DFT results

Formula	Symmetry	System	Method	Remark	Average volume per atom [Å³/atom]	lab value
LiPtGa	P63/mmc, #194	-	r²SCAN	-	14.5	-
barium pernitride	C2/c, #15	-	OFR2	-	17.8	volume = 18.37 Å³/atom (295 K, diffraction)
WPt2	Immm, #71	-2.25% uniaxial strain along [100]	PET-OMAD-S (machine-learned potential)	-	14.8	-
Ti6N2O	P-31m, #162	-	PBEsol	-	12.0	-
K2Tl3InBr6	C2, #5	+1.5% biaxial strain in the (001) plane	PET-OMAD-S (machine-learned potential)	-	35.3	-
Ti2SiMoC4	P3m1, #156	-	mBEEF	-	12.2	-
CoPt3Al4	R3, #146	-	r²SCAN	-	13.9	-
CuSiAsS	R3m	-	SevenNet-0 (machine-learned potential)	-	19.5	-
Ba3OS2	P-3m1, #164	-	r²SCAN+D3(BJ)	-	28.3	-
Cr2Mn3Al	P4/mmm, #123	+3% biaxial strain in the (001) plane	HSEsol	-	11.3	-
Sn2SSeTe2	P3m1, #156	-	rVV10	doubtful: it relaxed to a cell whose proportions differ from the given one's by over 8%	28.6	-
Cu2HfAs2	P-3m1	-	PBEsol	-	16.6	-
YRbO2	R-3m	-	LDA	-	18.5	-
Sn4Ge7Si	P3m1, #156	-2% biaxial strain in the (0001) plane	r²SCAN	-	25.7	-
Al3PAs2	Imm2	at 4 GPa	GFN1-xTB (tight binding)	-	20.4	-
Ta8Cu	I4/mmm, #139	-	HSE06	-	17.5	-
Sn2TiS2Se4	P-3m1, #164	+3% biaxial strain in the (0001) plane	HSE06+D3(BJ)	-	23.3	-
BaAuZnIn	R3m, #160	-	HSE06	-	28.4	-
Sn4S2SeTe	R3m	-	MACE-MPA-0 (machine-learned potential)	-	27.5	-
HfMoTiN3	P-3m1, #164	-	r²SCAN	-	10.4	-
In2CO	R-3m, #166	-	PBEsol	-	14.7	-
Li2ReBr5Cl	P1, #1	-	rVV10	not the ground state	24.9	-
LiZrRuAs	F-43m, #216	-	vdW-DF-cx	-	15.0	-
hexagonal palladium monotelluride	-	-2.25% uniaxial strain along [0001]	r²SCAN+SOC	-	21.6	unstrained PdTe (P63/mmc): volume = 21.17 Å³/atom (diffraction)
greenockite (cadmium sulfide)	-	-1% uniaxial strain along [0001]	r²SCAN+D3(BJ)-ATM	-	25.0	unstrained CdS (P63mc): volume = 25.12 Å³/atom (diffraction)
ordered PbS0.2Se0.8	I4/mmm, #139	-	BEEF-vdW	-	30.3	-
TbAgTe2	P-421m	at 1 GPa	PET-OMat-S (machine-learned potential)	-	29.3	-
Ta4SnC2As	P-6m2, #187	-	SOGGA	-	14.6	-
CuNb2Sb3	P-4m2, #115	+1.5% uniaxial strain along [001]	vdW-DF2	-	22.7	-
Sn3Ge8Si	P3m1, #156	-	PBEsol	-	25.4	-
Y3In2Al	P4/mmm, #123	-	rMS-RPBEl	-	25.7	-
ScZn3GaSe6	R3m, #160	-	HSE06+D3(BJ)	-	22.7	-